With PET-OMat-S (machine-learned potential), we obtain for GaNi6Si2 (P-62m) a lowest optical-branch frequency at the BZ center (negative for an imaginary mode) of 123.5 1/cm. With PBEsol, we obtain for Ag2GeLi4Zn (R3m) a V/N of 14.8 Å^3/atom. In experiments on O3SiZn (phase not stated), the formation enthalpy is -306.95 kcal/mol (298 K). With MACE-MPA-0 (machine-learned potential), we obtain for O3SiZn (Cm) (remark: doubtful: it relaxed to a cell whose proportions differ from the given one's by over 8%) a formation energy per atom of -2.12 eV/atom. Calculations on MnVZn6 (P4/mmm) (-2.4% biaxial strain in (001), no Poisson relaxation) with AM05 yield a net spin moment of 0.19 μB/atom. With HSE06@PBE, we obtain for B2GaInN4 (P3m1) a calculated direct gap Eg,dir of 1.731 eV. Calculations on AgNi (P3m1) with EAM (force field) yield a bulk modulus of 116 GPa. Calculations on KScZr2O6 (Amm2) with PBEsol (remark: doubtful: it includes the strain energy of another functional's geometry) yield a formation energy per atom of -3.27 eV/atom. Calculations on CdMg6O8Zn (C2/m) with vdW-DF yield a calculated band gap Eg of 2.57 eV. When CSi (R3m) is measured, the volume is 10.33 Å³/atom (diffraction). With LDA, we obtain for rock salt CSi a V/N of 8.1 Å^3/atom. With vdW-DF2, we obtain for LuNbO4 (P-4m2) a calculated direct gap Eg,dir of 2.008 eV. With PBE, we obtain for Ge2NbTi (Amm2) (under biaxial strain of +1.5% in the (100) plane) a calculated band gap Eg of 0.00 eV. With PBEsol, we obtain for PRu2 (Pnma) (under biaxial strain of -0.5% in the (001) plane) a DOS near EF (about ±0.4 eV) of 0.883 states/eV per atom, an E(ε) − E(0) of 0.552 meV per atom and an avg. in-plane stress (+ = tension) of -1.700 GPa.